| formula | symmetry | system | method | remark | result | lab value |
|---|---|---|---|---|---|---|
| w-BN | P63mc | -1.2% uniaxial strain along [1-100] | HSE | - | calculated direct band gap 9.941 eV | BN (hexagonal (layered), P63/mmc): smallest direct gap 6.42 eV (film, 300 K, photocurrent excitation spectroscopy) |
| CuHg2GaTe4 | I-4 | - | HSE | - | calculated direct band gap 0.544 eV | - |
| SrSiSO<sub>6</sub> | P312 | - | HSE | - | calculated direct band gap 6.558 eV | - |
| MgZn<sub>5</sub>Te<sub>6</sub> | P3m1 | (10-10)-plane biaxial strain: -0.8% | GLLB-SC | - | calculated direct band gap 2.059 eV | - |
| ordered MgS<sub>0.5</sub>Se<sub>0.5</sub> | P-4m2 | +2.4% strain applied along the [001] axis | DD-PBE0 | - | calculated direct band gap 4.299 eV | - |
| indium gallium zinc oxide (InGaZnO<sub>4</sub>) | R3m | +2% strain applied along the [0001] axis | GGA-PBEsol | - | calculated direct band gap 1.095 eV | unstrained InGaZnO4 (R-3m): band gap 3.27 eV (powder, optical gap) |
| KRb₃Pd₂H₄ | Amm2 | -2.4% uniaxial strain along [010], other dimensions held | HSE | - | calculated direct band gap 1.899 eV; energy relative to the unstrained structure 1.490 meV/atom; applied uniaxial stress (σ > 0 for tension) -0.875 GPa | - |
| lithium hexafluorotantalate (LiTaF<sub>6</sub>) | Fm-3m | - | HSE | - | calculated direct band gap 8.398 eV | - |
| Li<sub>2</sub>NbSbO<sub>6</sub> | R-3 | in the Li<sub>2</sub>NbBiO<sub>6</sub> lattice | r2SCANh | - | calculated direct band gap 4.357 eV | - |
| InGa<sub>3</sub>Al<sub>2</sub>Sb<sub>6</sub> | Pmm2 | - | HSE | - | calculated direct band gap 0.893 eV | - |
| Sc7InN8 | P4/mmm | - | PBE0 | - | calculated direct band gap 1.746 eV | - |
| Cs<sub>3</sub>RbAs<sub>4</sub>H<sub>4</sub> | P1 | P = 1 GPa | HSE | - | calculated direct band gap 1.360 eV | - |
| BaAg<sub>2</sub>TiF<sub>8</sub> | P2/m | (100)-plane biaxial strain: +1.5% | B3PW91 | - | calculated direct band gap 4.095 eV | - |
| CsCaTlF<sub>4</sub> | I4mm | - | AK13 | - | calculated direct band gap 6.330 eV | - |
| Sr<sub>2</sub>LaTaO<sub>6</sub> | C2/m | - | DFT-LDA | - | calculated direct band gap 3.852 eV | - |
| CdInGaSe<sub>2</sub>Te<sub>2</sub> | C2 | - | OFR2 | - | calculated direct band gap 1.188 eV | - |
| Ga<sub>4</sub>AlP<sub>4</sub>Sb | Imm2 | -3% biaxial (001) strain at constant perpendicular cell length | r²SCAN | - | calculated direct band gap 0.880 eV | - |
| BiSCl | P3m1 | - | HSEsol | - | calculated direct band gap 2.208 eV | BiSCl (SbSI type, Pnma): band gap 1.89 eV |
| ordered Mg<sub>0.5</sub>Zn<sub>0.5</sub>O | R3m | (0001)-plane biaxial strain: -1% | DFT-LDA | - | calculated direct band gap 1.766 eV | Mg0.5Zn0.5O (alloy, P63mc): band gap 4.5 eV (film) |
| K2PtS2 | Immm | - | HSE | - | calculated direct band gap 3.080 eV | - |
| InAl<sub>2</sub>PAs<sub>2</sub> | Imm2 | P = 4 GPa | HSE | - | calculated direct band gap 2.506 eV | - |
| K2YbCl4 | I4/mmm | - | rMS-RPBEl | 4f levels left out | calculated direct band gap 5.741 eV | - |
| ordered TlI<sub>0.5</sub>Cl<sub>0.5</sub> | Amm2 | +1% biaxial (001) strain at constant perpendicular cell length | RS-DDH | - | calculated direct band gap 2.656 eV | - |
| Ga<sub>3</sub>AlAs<sub>3</sub>P | R3m | - | GGA-PBEsol | - | calculated direct band gap 0.777 eV | - |
| GaAl<sub>3</sub>P<sub>2</sub>As<sub>2</sub> | R3m | in the GaAl<sub>3</sub>P<sub>2</sub>Sb<sub>2</sub> lattice | HSE | - | calculated direct band gap 1.603 eV | - |
| gahnite (zinc aluminate) | - | (001)-plane biaxial strain: -0.5% | DD-PBE0 | - | calculated direct band gap 7.182 eV | - |
| ordered Mg<sub>0.4</sub>Zn<sub>0.6</sub>S | Imm2 | - | HSE | - | calculated direct band gap 3.700 eV | - |
| BiCuSeO | P4/nmm | (001)-plane biaxial strain: +0.75% | optB88-vdW | - | calculated direct band gap 0.369 eV | - |
| ZnTlAlSe<sub>3</sub>Te | P1 | -1.5% biaxial (001) strain at constant perpendicular cell length | GW (G0W0 from r2SCAN) | - | calculated direct band gap 1.465 eV | - |
| CsTlO<sub>2</sub> | R-3m | - | PBEsol+SOC | - | calculated direct band gap 1.147 eV | - |
| gallium monoarsenide (GaAs) | P4<sub>2</sub>/mnm | - | HSE | - | calculated direct band gap 1.426 eV | GaAs (cubic, F-43m): band gap 1.42 eV (direct) |
| CaMg<sub>2</sub>Sb<sub>2</sub> | P-3m1 | +3% biaxial (0001) strain at constant perpendicular cell length | WC | - | calculated direct band gap 0.977 eV | - |